Computed values

With PET-OMAD-S (machine-learned potential), we obtain for AsBrCaCd [Pmm2] (at 2 GPa) a volume of 24 Å³/atom.
In experiments on NiSn (P63/mmc), the volume is 18.18 Å³/atom (diffraction). With PBEsol, we obtain for NiSn [Pnma] a volume of 16 Å³/atom.
Calculations on CdBe4S3Se2 [R3m] with r2SCAN yield a volume of 18 Å³/atom.
Calculations on BaHg2P2 [P-3m1] with PET-OMat-S (machine-learned potential) yield a volume of 27 Å³/atom.